{"compound": "rhombohedral Na3NbSeS3", "space_group": "R3m, No. 160", "method": "HSE06", "calculated band gap [eV]": 2.58}
{"compound": "Sr2MgMoO6", "space_group": "I4/m", "method": "HSE06", "calculated band gap [eV]": 3.54, "experiment": "band gap 2.7 eV (powder, diffuse reflectance)"}
{"compound": "monoclinic K2TaO3(OH)", "space_group": "Cm, No. 8", "method": "HSE06", "calculated band gap [eV]": 3.82}
{"compound": "monoclinic ScSiB3O8", "space_group": "P2_1/c, No. 14", "method": "HSE06", "calculated band gap [eV]": 5.64}